First-principles data

When half-Heusler LiAlSi is calculated with G0W0 with the Wannier-Mott model (from r2SCAN) (remark: estimated for the indirect exciton, with the direct one at 2.42 eV, and with the binding by the Wannier-Mott model), the calculated Eg^opt (G0W0+BSE) is 0.65 eV.
We ran G0W0 with the Wannier-Mott model (from r2SCAN) on Tm₃Cu₃Sb₄ in I4̄3d, no. 220 (remark: with the binding by the Wannier-Mott model; 4f levels left out) and found that its calculated Eg^opt (G0W0+BSE) is 0.78 eV and its G0W0-BSE energy of the first direct exciton is 0.82 eV.
When ordered TlSe₀.₅S₀.₅ in Fmmm, no. 69 is calculated with G0W0 with the Wannier-Mott model (from r2SCAN) (remark: estimated for the indirect exciton, with the direct one at 1.53 eV, and with the binding by the Wannier-Mott model), the calculated Eg^opt (G0W0+BSE) is 0.91 eV.
Measurements on InS (Pnnm) find a band gap of 2.07 eV (β, orthorhombic, indirect). When indium monosulfide (InS) in Pnnm, no. 58 is calculated with G0W0 with the Wannier-Mott model (from r2SCAN) (remark: estimated for the indirect exciton, with the direct one at 2.62 eV, and with the binding by the Wannier-Mott model), the calculated Eg^opt (G0W0+BSE) is 2.30 eV.
When C₆H₈N₄S in C2/c, no. 15 is calculated with G0W0 with the Bethe-Salpeter equation (from r2SCAN), the calculated Eg^opt (G0W0+BSE) is 3.71 eV, the G0W0-BSE energy of the first direct exciton is 3.74 eV and the calculated excitonic binding energy entering the optical bandgap is 1.45 eV.
Experimentally, BN (F-43m) has a band gap of 6.4 eV (cubic). When cubic boron nitride is calculated with G0W0 with the Bethe-Salpeter equation (from r2SCAN) (remark: estimated for the indirect exciton, with the direct one at 11.26 eV), the calculated Eg^opt (G0W0+BSE) is 6.24 eV.
We ran G0W0 with the Wannier-Mott model (from r2SCAN) on Bi₂TeO₆ in Cmce, no. 64 (remark: with the binding by the Wannier-Mott model) and found that its calculated Eg^opt (G0W0+BSE) is 3.25 eV and its G0W0-BSE energy of the first direct exciton is 3.28 eV.
When InB₃O₆ in C2, no. 5 is calculated with G0W0 with the Bethe-Salpeter equation (from r2SCAN) (remark: estimated for the indirect exciton, with the direct one at 6.20 eV), the calculated Eg^opt (G0W0+BSE) is 5.83 eV.
As measured, ZnTe (F-43m) has a band gap of 2.26 eV. When zinc telluride (ZnTe) in F4̄3m, no. 216 is calculated with G0W0 with the Wannier-Mott model (from r2SCAN) (remark: with the binding by the Wannier-Mott model), the calculated Eg^opt (G0W0+BSE) is 2.63 eV and the G0W0-BSE energy of the first direct exciton is 2.63 eV.
When Ti₄SnO₁₀ in P1̄, no. 2 is calculated with G0W0 with the Bethe-Salpeter equation (from r2SCAN), the calculated Eg^opt (G0W0+BSE) is 3.22 eV, the G0W0-BSE energy of the first direct exciton is 3.22 eV and the calculated excitonic binding energy entering the optical bandgap is 0.31 eV.
When Sm2MgPdO6 in P21/c is calculated with G0W0 with the Bethe-Salpeter equation (from r2SCAN) (remark: 4f levels left out), the calculated Eg^opt (G0W0+BSE) is 2.55 eV, the G0W0-BSE energy of the first direct exciton is 2.55 eV and the calculated excitonic binding energy entering the optical bandgap is 1.05 eV.
We ran G0W0 with the Wannier-Mott model (from r2SCAN) on BaCdO₂ in Pnma, no. 62 (remark: with the binding by the Wannier-Mott model) and found that its calculated Eg^opt (G0W0+BSE) is 2.31 eV and its G0W0-BSE energy of the first direct exciton is 2.41 eV.
In experiments on Sr2TiO4 (I4/mmm), the band gap is 3.25 eV (powder, photoelectrochemical photocurrent spectrum). We ran G0W0 with the Bethe-Salpeter equation (from r2SCAN) on Ruddlesden-Popper Sr2TiO4 in I4/mmm (remark: estimated for the indirect exciton, with the direct one at 3.87 eV) and found that its calculated Eg^opt (G0W0+BSE) is 3.58 eV.
When Bi₂OSe₂ in P4/nmm, no. 129 is calculated with G0W0 with the Wannier-Mott model (from r2SCAN) (remark: with the binding by the Wannier-Mott model), the calculated Eg^opt (G0W0+BSE) is 1.22 eV and the G0W0-BSE energy of the first direct exciton is 1.24 eV.
When Al2MoO6 in P42/mnm is calculated with G0W0 with the Bethe-Salpeter equation (from r2SCAN), the calculated Eg^opt (G0W0+BSE) is 2.02 eV, the G0W0-BSE energy of the first direct exciton is 2.02 eV and the calculated excitonic binding energy entering the optical bandgap is 0.47 eV.
We ran G0W0 with the Bethe-Salpeter equation (from r2SCAN) on AgSbSO₂F₆ in P2₁/c, no. 14 and found that its calculated Eg^opt (G0W0+BSE) is 3.49 eV, its G0W0-BSE energy of the first direct exciton is 3.57 eV and its calculated excitonic binding energy entering the optical bandgap is 2.68 eV.
We ran G0W0 with the Wannier-Mott model (from r2SCAN) on AgCdInS₃ in I4̄2d, no. 122 (remark: with the binding by the Wannier-Mott model) and found that its calculated Eg^opt (G0W0+BSE) is 1.62 eV and its G0W0-BSE energy of the first direct exciton is 1.62 eV.
We ran G0W0 with the Bethe-Salpeter equation (from r2SCAN) on cubic double perovskite barium zinc tungstate and found that its calculated Eg^opt (G0W0+BSE) is 3.91 eV, its G0W0-BSE energy of the first direct exciton is 3.97 eV and its calculated excitonic binding energy entering the optical bandgap is 0.90 eV.
In the lab, InBO3 (R-3c) shows a band gap of 5.4 eV (powder). When calcite-type indium borate in R3̄c, no. 167 is calculated with G0W0 with the Bethe-Salpeter equation (from r2SCAN) (remark: estimated for the indirect exciton, with the direct one at 5.60 eV), the calculated Eg^opt (G0W0+BSE) is 5.12 eV.
Measurements on Sc2S3 (Fddd) find a band gap of 2.8 eV. We ran G0W0 with the Wannier-Mott model (from r2SCAN) on scandium(III) sulfide (Sc₂S₃) in Fddd, no. 70 (remark: with the binding by the Wannier-Mott model) and found that its calculated Eg^opt (G0W0+BSE) is 2.44 eV and its G0W0-BSE energy of the first direct exciton is 2.47 eV.
When YAlTeO₆ in P3̄1c, no. 163 is calculated with G0W0 with the Bethe-Salpeter equation (from r2SCAN) (remark: estimated for the indirect exciton, with the direct one at 5.57 eV), the calculated Eg^opt (G0W0+BSE) is 5.46 eV.
Experiment gives HgIn2Te4 (I-4) a band gap of 0.86 eV (defect chalcopyrite, 298 K, structure assignment uncertain). When defect chalcopyrite HgIn2Te4 in I-4 is calculated with G0W0 with the Wannier-Mott model (from r2SCAN) (remark: with the binding by the Wannier-Mott model), the calculated Eg^opt (G0W0+BSE) is 1.42 eV and the G0W0-BSE energy of the first direct exciton is 1.42 eV.
When SiNCl in Pca2₁, no. 29 is calculated with G0W0 with the Bethe-Salpeter equation (from r2SCAN), the calculated Eg^opt (G0W0+BSE) is 7.23 eV, the G0W0-BSE energy of the first direct exciton is 7.23 eV and the calculated excitonic binding energy entering the optical bandgap is 1.06 eV.
We ran G0W0 with the Bethe-Salpeter equation (from r2SCAN) on GaOF in Pmn21 and found that its calculated Eg^opt (G0W0+BSE) is 4.87 eV, its G0W0-BSE energy of the first direct exciton is 4.87 eV and its calculated excitonic binding energy entering the optical bandgap is 0.39 eV.
When SrNb2O6 (P21/c) is measured, the band gap is 4.18 eV (powder, UV-vis diffuse reflectance absorption edge). When monoclinic strontium metaniobate is calculated with G0W0 with the Bethe-Salpeter equation (from r2SCAN), the calculated Eg^opt (G0W0+BSE) is 4.14 eV, the G0W0-BSE energy of the first direct exciton is 4.14 eV and the calculated excitonic binding energy entering the optical bandgap is 0.73 eV.
We ran G0W0 with the Bethe-Salpeter equation (from r2SCAN) on lanthanum tantalate (LaTaO₄) in Pbcm, no. 57 and found that its calculated Eg^opt (G0W0+BSE) is 4.13 eV and its calculated excitonic binding energy entering the optical bandgap is 0.48 eV.
Experiment gives Ca2SnO4 (Pbam) a band gap of 5.05 eV. We ran G0W0 with the Bethe-Salpeter equation (from r2SCAN) on calcium orthostannate (Ca₂SnO₄) in Pbam, no. 55 and found that its calculated Eg^opt (G0W0+BSE) is 4.87 eV, its G0W0-BSE energy of the first direct exciton is 4.91 eV and its calculated excitonic binding energy entering the optical bandgap is 0.36 eV.
When Ruddlesden-Popper Ba₂ZrO₄ in I4/mmm, no. 139 is calculated with G0W0 with the Bethe-Salpeter equation (from r2SCAN) (remark: estimated for the indirect exciton, with the direct one at 4.91 eV), the calculated Eg^opt (G0W0+BSE) is 4.74 eV.
We ran G0W0 with the Wannier-Mott model (from r2SCAN) on ordered MoTe₁.₅Se₀.₅ in P3m1, no. 156 (remark: estimated for the indirect exciton, with the direct one at 1.00 eV, and with the binding by the Wannier-Mott model) and found that its calculated Eg^opt (G0W0+BSE) is 0.91 eV.
We ran G0W0 with the Wannier-Mott model (from r2SCAN) on orthorhombic silicon diarsenide in Pbam, no. 55 (remark: estimated for the indirect exciton, with the direct one at 1.79 eV, and with the binding by the Wannier-Mott model) and found that its calculated Eg^opt (G0W0+BSE) is 1.67 eV.
When YAsO3 in R3m is calculated with G0W0 with the Bethe-Salpeter equation (from r2SCAN) (remark: estimated for the indirect exciton, with the direct one at 5.77 eV), the calculated Eg^opt (G0W0+BSE) is 5.58 eV.